Calculated properties

Compound  Space group  System  measured  Method  Remark  Result
Sn3Pd4Mg2  -  (001)-oriented slab, about 9 Å thick ({0001} on the underlying hexagonal axes), with Si for the outermost Sn  -  HSE  -  calculated energy gap 0.00 eV
monoclinic CuKH2  C2/m  neutral v_H defect (site 1 of 2), 32-atom cell, from the pure elements  -  PET-OMat-S+D3(BJ) (machine-learned potential)  -  formation energy 1.16 eV
MgZrRhAl  F-43m  neutral Rh-on-Mg antisite, 32-atom cell  -  r²SCAN  -  total spin moment ms of the cell 1 μB; max. atomic spin moment ms 0.450 μB
Fe3In2Si3  P-1  -  -  r²SCAN  -  calculated energy gap 0.22 eV
Ta5Ti3C8  C222  Nb substituting for Ti (site 2 of 2), 1 in 6  -  HSE  -  DOS near EF (about ±0.4 eV) 0.244 states/eV per atom
tetragonal Al3RhIr2  P4/mmm  neutral v_Ir defect, 24-atom cell  -  r²SCAN  -  average nearest-neighbor outward relaxation at the defect site -0.084 angstrom; largest displacement of a host atom 0.089 angstrom
monoclinic ZnCaP  C2/m  (001) face, 18.8 Å film  -  GGA-PBEsol  -  E_surf 0.54 J m⁻²
tetragonal InPd2Gd2  P4/mbm  (100) face, 3.8 Å film  -  PBEsol+SOC  -  magnetization M 2.78 Bohr magnetons per atom
Mg6In2Ga  P-62m  (10-10) surface, 13.9 Å film  -  GGA-PBEsol  doubtful: the k-mesh, or the interpolation on it, may be too coarse  DOS near EF (about ±0.2 eV) 0.338 states/eV per atom
hexagonal Zn3Pd5Sr4  P-6m2  neutral v_Zn defect (site 1 of 2), 36-atom cell, from the pure elements  -  HSE  doubtful: it includes the strain energy of another functional's geometry  formation energy 0.90 eV
Na3TlI4  Cmmm  Te substituting for I (next to 5 Na and 1 Tl), 25% Te  -  r²SCAN  -  lattice parameter a 9.678 angstrom; b 13.12 angstrom; lattice constant c 4.389 angstrom; mean dopant-site bond length (CN = 6) 3.248 angstrom; relative change in volume per atom -4.513 %
wolframite-type gallium orthotantalate  -  Fe_Ga defect, 1 in 4  undoped GaTaO4 (P2/c): band gap 4.61 eV (powder, diffuse reflectance)  HSE  -  calculated widest DOS gap near the Fermi level EF 3.946 eV; calculated E_gap (HOMO-LUMO) 3.946 eV; total spin moment ms of the cell 5 μB; max. atomic spin moment ms 4.176 μB
cubic Rb2PoBr6  Fm-3m  In_Po defect, 1 in 4  -  r²SCAN  -  lattice parameter a 10.89 angstrom; mean dopant-site bond length (CN = 6) 2.682 angstrom; relative change in volume per atom -1.977 %
tetragonal Cd5SSe4  I-4  (100) face, 14.3 Å film  -  GGA-PBEsol  -  E_surf 0.63 J m⁻²
tetragonal Pd5TiSi  P4/mmm  neutral Ti_Pd defect (12-fold site), 28-atom cell  -  r2SCAN+SOC  -  DOS near EF (about ±0.4 eV) 0.456 states/eV per atom
MgZn2O3  Fmmm  -  MgZn2O3 (alloy, P63mc): band gap 3.99 eV (film, optical transmission)  LDA  -  calculated energy gap 1.95 eV
orthorhombic Ga3FeMg2  Cmcm  (010) face, 8.5 Å film  -  r²SCAN  -  average nearest-neighbor distance 2.608 angstrom; vertical distance between the film's topmost and bottommost nuclei 7.356 angstrom; shortest interatomic distance 2.407 angstrom
rhombohedral Ti2NbHf2C5  R-3m  vanadium-for-Ti substitution, 1 in 8  -  HSE  doubtful: it includes the strain energy of another functional's geometry  ΔE_sub 1.33 eV
monoclinic Bi2Mg  C2/m  -  -  HSE  -  DOS near EF (about ±0.2 eV) 0.347 states/eV per atom
K2LiAlH6  Fm-3m  neutral H vacancy, 40-atom cell, from the pure elements  -  r²SCAN  -  formation energy 1.48 eV
hexagonal Rh6CaGe3Sb  P-6m2  In_Ge defect, 1 in 9  -  r²SCAN  -  DOS near EF (about ±0.4 eV) 0.396 states/eV per atom
rhombohedral Al4Rh3  R-3m  (0001) face, 13.4 Å film  -  vdW-DF3-opt1  -  E_vac − EF 4.55 eV
pyrite-type platinic oxide  -  (001) face, 7.4 Å film  -  HSE  -  ionisation energy 7.44 eV
FeCo3Ge  Cmcm  (110) surface, 7.6 Å film  -  HSE03  doubtful: it includes the strain energy of another functional's geometry  E_surf 2.00 J m⁻²